HSE06 gives rhombohedral As4CdIn4Se (R3m) (temperature: 300) a τ_4ph⁻¹/τ_tot⁻¹ for heat-carrying phonons at T = 300 K (HSE06, Boltzmann equation) of 16.8 % and a Λ at κ_cum/κ_L = 0.5 (HSE06 phonon BTE, 300 K) of 250.8 nm. r2SCAN gives alumotantite (AlO4Ta) a r2SCAN-BTE κ_l ∥ a at 300 K of 14.09 W/m·K, a κ_L along b at 300 K (r2SCAN, phonon BTE) of 6.89 W/m·K, a c-axis κ_lat at 300 K from first-principles Boltzmann transport (r²SCAN) of 12.61 W/m·K, a cutoff MFP giving half of the total lattice thermal conductivity at 300 K by the BTE with the r2SCAN meta-GGA of 48.0 nm, a r2SCAN-BTE orientationally averaged lattice thermal conductivity at 300 K in the isotopically pure limit of 11.24 W/m·K and a r2SCAN BTE 4ph share of heat-carrying phonon scattering at T = 300 K of 4.6 %. In the lab, AlO4Ta (C2/m) shows a thermal conductivity of 3.9 W/(m K) (polycrystal, 94.5% dense, 298 K, laser flash with DSC heat capacity).